First-principles data

orthorhombic ordered Ta$_{0.5}$Nb$_{0.5}$As$_{0.5}$P$_{0.5}$ (Imm2, No. 44) by GGA-PBEsol -> volume 16 Å³/atom
cubic Mg$_3$NF$_3$ (Pm$\bar{3}$m, No. 221), neutral V$_{N}$, 28 atoms per supercell, pure elements as reference by PBE+D3(BJ) (remark: doubtful: it includes the strain energy of another functional's geometry) -> formation energy 6.2 eV
orthorhombic Cs$_2$Te (Pnma, No. 62), (010) slab, slab thickness = 8.6 Å by PBE0@PBE -> electron affinity 1.2 eV; vs lab value: Cs2Te (Pnma): electron affinity 0.2 eV (p-type)
monoclinic KCu$_3$S$_2$ (C2/m, No. 12), (100) slab, slab thickness = 19.8 Å by GGA-PBEsol -> electron affinity 3.1 eV
rock-salt SrS (Fm-3m), Na substituting for Sr, 1 in 16 by GGA-PBE -> lattice constant a 6.051 Å, mean distance from the doped site to its 6 nearest neighbours 3.060 Å, change in volume per atom -0.448 %
zinc blende Sn$_{0.5}$Ge$_{0.5}$, neutral Sn$_{Ge}$, periodic cell with 32 atoms by GGA-PBE -> density of states within about 0.4 eV of the Fermi level 0.079 states/eV per atom
orthorhombic YAlGe (Cmcm, No. 63), (010) slab, slab thickness = 10.3 Å by GGA-PBE -> work function 2.5 eV
zinc-blende GaSb (F-43m), (110) surface, 6.6 Å film by PBE+D3(BJ) (remark: doubtful: the gap is so narrow that the bands may be crossed or inverted) -> theoretical band gap 0.1 eV; vs lab value: bulk GaSb (zincblende, F-43m): band gap 0.7 eV (300 K)